An ultrathin sheet of indium(II) sulfide was studied in DFT-LDA, where its mean electron effective mass equals 0.37 electron masses. In₃Sn (space group Cm) was studied in GGA-PBEsol, where its formation energy equals 0.08 eV per atom. Sb₂FeAlO₆ (space group C2/m) was studied in GGA-PBEsol (remark: doubtful), where its largest spin moment on one atom equals 2.202 μB. SrZn2Sb2 (space group P-3m1) was studied in GGA-PBEsol, where its volume equals 26.5 Å³ per atom. In experiments on it, the volume is 27.06 Å³/atom (diffraction). Within GGA-PBE, zircon gadolinium orthovanadate ((110) biaxial strain, ε = +2%) is found to have a lattice constant a of 7.255 Å, a lattice constant c of 6.505 Å, a density of 5.285 g/cm³, a mean distance to the nearest neighbour of 1.834 Å, a shortest distance from V to its first shell of neighbours of 1.729 Å and a longest distance from V to its first shell of neighbours of 1.729 Å. When unstrained GdVO4 (ZrSiO4 type, I41/amd) is measured, a = 7.18, c = 6.3 Å. When unstrained GdVO4 (zircon, I41/amd) is measured, the density is 5.48 g/cm³ (single crystal). Within r²SCAN, CaIn2C2 (space group P2/m) (remark: doubtful) is found to have a mean distance to the nearest neighbour of 2.274 Å. Nb₄VC₂N₃ (space group P6̄m2) was studied in GGA-PBE, where its density of states within about 0.2 eV of the Fermi level equals 0.510 states/eV per atom. Within GGA-PBEsol, Hg4SSe3 (space group P3m1) is found to have a formation energy of -0.20 eV per atom. FeCo₂NiB₂ (space group Cm) ((001) biaxial strain, ε = +1%) was studied in GGA-PBE, where its theoretical band gap equals 0.00 eV. CsCdIBr2 (space group P4/mmm) was studied in GGA-PBE, where its bulk modulus equals 22 GPa. LuGaAl2O6 (space group R3) (+2.4% biaxial strain in the (10-10) plane, other dimensions held) was studied in PBE+D3, where its mean electron effective mass equals 0.34 electron masses. MgZn₃O₄ (space group P3m1) ((112̄0) biaxial strain, ε = -1%) was studied in GGA-PBEsol, where its hole mass (harmonic mean over directions) equals 0.624 m_e, its energy relative to the unstrained cell equals 1.436 meV/atom and its mean in-plane stress, positive in tension equals -1.759 GPa. CoNiSb₆ (space group C2/m) (+2% biaxial strain parallel to (001), zero out-of-plane strain) was studied in GGA-PBE, where its mean distance to the nearest neighbour equals 2.584 Å, its shortest distance from Sb to its first shell of neighbours equals 2.564 Å and its longest distance from Sb to its first shell of neighbours equals 2.623 Å. MgZn₂O₃ (space group P3̄m1) ((0001) biaxial strain, ε = +1.5%) was studied in GGA-PBEsol, where its energy relative to the unstrained cell equals 4.298 meV/atom and its mean in-plane stress, positive in tension equals 4.915 GPa. HfTi5N6 (space group P-1) (+2.4% biaxial strain in the (100) plane) was studied in GGA-PBE (remark: doubtful: it relaxed to a cell whose proportions differ from the given one's by over 8%), where its theoretical band gap equals 0.00 eV. scheelite-type LuVO4 (space group I41/a) was studied in r²SCAN, where its theoretical band gap equals 2.86 eV. In experiments on LuVO4 (I41/amd), the band gap is 3.87 eV (luminescence excitation spectra). Within HSE06@PBE, NaAlTe₂ (space group I4/mcm) ((001) biaxial strain, ε = -1.5%) is found to have a theoretical band gap of 1.85 eV. IrPt₃Si₄ (space group Pm) was studied in GGA-PBE, where its density of states within about 0.2 eV of the Fermi level equals 0.243 states/eV per atom. Within GGA-PBEsol, fluorite-type cobalt disilicide ((001) biaxial strain, ε = +1%) (remark: without LO-TO splitting) is found to have a highest zone-center phonon frequency of 351 cm⁻¹. Within PET-MAD-S 1.6 (machine-learned potential), Hf₂Zr₃N₅ (space group R3̄m) is found to have an elastic constant C44 of 171.1 GPa, a Poisson's ratio (Hill average) of 0.246, a longitudinal speed of sound in a polycrystal of 6.327 km/s, a transverse speed of sound in a polycrystal of 3.672 km/s and an elastic Debye temperature of 530.5 K. phenacite-type germanium(IV) nitride was studied in r²SCAN, where its elastic constant C33 equals 436.0 GPa, its elastic constant C44 equals 72.53 GPa, its Poisson's ratio (Hill average) equals 0.307, its Vickers hardness (empirical estimate) equals 13.30 GPa, its longitudinal speed of sound in a polycrystal equals 7.748 km/s and its transverse speed of sound in a polycrystal equals 4.088 km/s. As measured, Ge3N4 (Fd-3m) has a nanoindentation hardness of 31 GPa (polycrystal, nanoindentation). ZrPtSi (space group Pnma) was studied in r²SCAN, where its volume equals 16.3 Å³ per atom. In experiments on ZrPtSi (Pnma), the volume is 16.17 Å³/atom (295 K, diffraction). Hf2Ta3N5 (space group R-3m) was studied in optB88-vdW (remark: doubtful: it includes the strain energy of another functional's geometry), where its formation energy equals -1.39 eV per atom. Within GGA-PBE, BaFe₂HfO₆ (space group R3) (+2% biaxial strain parallel to (101̄0), zero out-of-plane strain) is found to have a mean distance to the nearest neighbour of 2.024 Å, a shortest distance from O to its first shell of neighbours of 1.910 Å and a longest distance from O to its first shell of neighbours of 2.457 Å. Mn₂Fe₂PtNi₃ (space group Amm2) (uniaxially strained by -0.5% along [100]) was studied in GGA-PBEsol, where its density of states within about 0.2 eV of the Fermi level equals 1.060 states/eV per atom, its spin polarisation near the Fermi level equals -14.11 %, its largest spin moment on one atom equals 3.018 μB, its energy relative to the unstrained cell equals 0.371 meV/atom and its uniaxial stress, positive in tension equals -0.815 GPa. Sn2PbSi (space group Pmm2) was studied in LDA (VWN) (remark: doubtful), where its density of states within about 0.2 eV of the Fermi level equals 0.148 states/eV per atom. NaLi₂Sc₃N₃Cl₃ (space group Cm) was studied in GGA-PBEsol, where its lattice constant a equals 5.757 Å, its lattice constant b equals 9.972 Å, its lattice constant c equals 6.424 Å, its density equals 3.020 g/cm³, its mean distance to the nearest neighbour equals 2.281 Å and its β of the conventional cell equals 107.4 °. Within vdW-DF-C09, TaWS₂Se₂ (space group P3m1) ((0001) biaxial strain, ε = -1.5%) (remark: doubtful: the average over energy may be far from the value at the Fermi level itself, and can even change the other way) is found to have a density of states within about 0.2 eV of the Fermi level of 0.437 states/eV per atom. Within r²SCAN, SnGeN₂ (space group Ima2) ((001) biaxial strain, ε = -2.25%) is found to have a longest distance from Ge to its first shell of neighbours of 1.883 Å and a strain normal to the (001) plane of 0.969 %. Within PBE+U, CsRb₂Ni₃F₉ (space group R3̄m) is found to have a largest spin moment on one atom of 1.830 μB. Within DFT-LDA, Ba₃Ti₂SnO₉ (space group Cmmm) (at 10 GPa) is found to have a volume of 12.2 Å³ per atom. Within GGA-PBE, rock-salt zirconium mononitride ((001) biaxial strain, ε = +1%) is found to have a volume of 12.3 Å³ per atom. As measured, unstrained ZrN (Fm-3m) has a volume of 11.99 Å³/atom (diffraction).